Crystal & Symmetry & System & Theory & Remark & Result & expt. \\
\hline
tetragonal lanthanum tantalate & P$\bar{4}$m2, #115 & cell parameters taken from YTaO$_4$ & r2SCAN & without LO-TO splitting & top zone-centre optical mode 749 cm-1 & unstrained LaTaO4 (P21/c): highest zone-centre phonon = 832 cm⁻¹ (polycrystal, 97.5% dense, infrared reflectivity fit) \\
Sn2OF5 & C2/m & - & PBE & - & atomic volume 15.3 Å3/atom & volume = 14.19 Å³/atom (293 K, diffraction) \\
ZrNbSe2Te2 & - & sheet & MACE-MPA-0 (machine-learned potential) & - & formation energy -0.86 eV/atom & - \\
trigonal Ag$_3$BrI$_2$ & P$\bar{3}$m1, #164 & - & WC & without LO-TO splitting & top zone-centre optical mode 122 cm-1 & - \\
monoclinic SnGe$_3$SSe$_3$ & Pm, #6 & under 4 GPa & rev-vdW-DF2 & doubtful: the gap is so narrow that the bands may be inverted & hole conductivity effective mass (directional harmonic mean) 0.241 mₑ & - \\
NbSSe & - & atomically thin sheet, in-plane ε$_{xx}$ = ε$_{yy}$ = +2% & r2SCAN & - & electronic density of states near the Fermi level (within about 0.2 eV) 0.986 states/eV per atom; energy relative to the unstrained structure 10.80 meV atom⁻¹; mean in-plane stress (σ$_{xx}$ + σ$_{yy}$)/2 (negative in compression) 2.586 N/m & - \\
monoclinic Ga$_8$P$_5$As$_3$ & Pm, #6 & - & GFN1-xTB (tight binding) & without LO-TO splitting & top zone-centre optical mode 326 cm-1 & - \\
Mg2Ni & I4/mcm & - & LDA & - & G$_{Hill}$ 34.11 GPa; isotropic Young's modulus in the Voigt–Reuss–Hill (VRH) scheme 88.39 GPa; ΔE (vs. P6222 phase) 2.88 meV atom⁻¹; polycrystalline Poisson's ratio ν (Hill average) 0.296; longitudinal sound speed in the polycrystalline material 5.642 km s⁻¹; transverse wave speed c$_T$ in a polycrystalline solid 3.040 km s⁻¹ & - \\
rhombohedral Sc$_2$InGaO$_6$ & R3, #146 & -3% [0001] uniaxial strain & SevenNet-0 (machine-learned potential) & - & energy relative to the unstrained structure 5.598 meV atom⁻¹; longitudinal stress in uniaxial tension (+) or compression (−) -4.983 GPa & - \\
Sn2HfS6 & P-3m1 & -1% biaxial strain in the (0001) plane & HSE06@PBE & - & calculated energy band gap 2.00 eV & - \\
monoclinic Cd$_3$Zn$_3$SeTe$_5$ & Cm, #8 & - & revPBE & - & effective mass of electrons 0.08 mₑ & - \\
MoS2 & - & sheet & HSE06 & - & electron affinity (EA) 3.96 eV & - \\
hexagonal TiOsP & P$\bar{6}$2m, #189 & under biaxial strain of -1% in the (10$\bar{1}$0) plane & PBEsol & - & atomic volume 13.5 Å3/atom & - \\
monoclinic Mo$_4$S$_3$Se$_4$Te & Pm, #6 & - & HSE06@PBE & - & calculated energy band gap 1.10 eV & - \\
TaWC2 & R-3m & - & LDA & - & calculated energy band gap 0.00 eV & - \\
trigonal LiGaSTe & P3m1, #156 & - & WC & - & electronic density of states near the Fermi level (within about 0.2 eV) 0.250 states/eV per atom; mean magnitude of the group velocity on the Fermi surface 4.901 10⁵ m/s & - \\
orthorhombic SrYIr$_4$C$_4$ & F222, #22 & under 8 GPa & PBE & - & electronic density of states near the Fermi level (within about 0.2 eV) 0.391 states/eV per atom & - \\
cubic cesium manganese fluoride & Pm$\bar{3}$m, #221 & cell parameters taken from CsTiF$_3$ & PBEsol & - & magnetic moment per atom 1.00 μB/atom & - \\
trigonal In$_4$Ga$_4$SSe$_7$ & P3m1, #156 & under biaxial strain of -1.5% in the (0001) plane & r2SCAN+D3(BJ) & - & unit-cell parameter a 3.802 Å; lattice parameter c 33.24 Å; crystallographic density D$_x$ 5.278 g/cm³; average nearest-neighbor distance ⟨d$_{NN}$⟩ 2.518 Å; smallest first-neighbour distance of selenium 2.470 Å; maximum first-shell bond length around selenium 2.597 Å & - \\
CsCl-type VMn & - & strained +1.8% in shear between [001] and [110] & WC & - & mean magnitude of the group velocity on the Fermi surface 4.975 10⁵ m/s; energy relative to the unstrained structure 1.209 meV atom⁻¹; shear component of the stress tensor 1.770 GPa & - \\
zinc-blende silicon carbide & - & - & PBE & - & ΔE (vs. P63mc phase) 0.48 meV atom⁻¹ & - \\
monoclinic W$_4$FeNiB$_4$ & C2/m, #12 & (100) in-plane biaxial strain of +3%, no out-of-plane cell relaxation & MACE-MPA-0 (machine-learned potential) & - & energy relative to the unstrained structure 44.85 meV atom⁻¹; average in-plane stress (σ$_{xx}$ + σ$_{yy}$)/2 (tensile > 0) 21.01 GPa & - \\
orthorhombic MgSnO$_2$ & Imma, #74 & chemically ordered, Imm2 & TPSS & doubtful: it includes the strain energy of another functional's geometry & energy relative to the Imma ordering 0.002 meV atom⁻¹ & - \\
cubic gallium phosphide & - & cell parameters taken from AlP & LDA & - & calculated minimum vertical band gap 1.684 eV & unstrained GaP (zincblende, F-43m): smallest direct gap = 2.78 eV (300 K) \\
hexagonal PtZn & P6$_3$/mmc, #194 & - & revPBE+SOC & - & electronic density of states near the Fermi level (within about 0.2 eV) 0.290 states/eV per atom & - \\
monoclinic W$_3$Ag & P2/m, #10 & under biaxial strain of +1% in the (001) plane & MACE-MPA-0 (machine-learned potential) & - & atomic volume 16.3 Å3/atom & - \\
orthorhombic Ta$_2$AsP & Imm2, #44 & - & PBE & without LO-TO splitting & top zone-centre optical mode 375 cm-1 & - \\
rhombohedral ScNbSe$_3$ & R$\bar{3}$, #148 & - & PET-OMAD-S (machine-learned potential) & - & atomic volume 21.6 Å3/atom & - \\
trigonal titanium disulfide & P$\bar{3}$m1, #164 & -1.2% [1$\bar{1}$00] uniaxial strain & LDA & without LO-TO splitting & top zone-centre optical mode 398 cm-1 & - \\
ottemannite tin sesquisulfide & - & strained +2.25% in shear between [010] and [001] & PBE & - & calculated energy band gap 0.43 eV & unstrained Sn2S3 (Pnma): band gap = 1.1 eV \\
cubic GaAlN$_2$ & F$\bar{4}$3m, #216 & - & HSE06@PBE & - & calculated energy band gap 4.07 eV & - \\
orthorhombic Ta$_2$V$_2$GeSi$_7$ & Imm2, #44 & - & AM05 & - & atomic volume 13.7 Å3/atom & - \\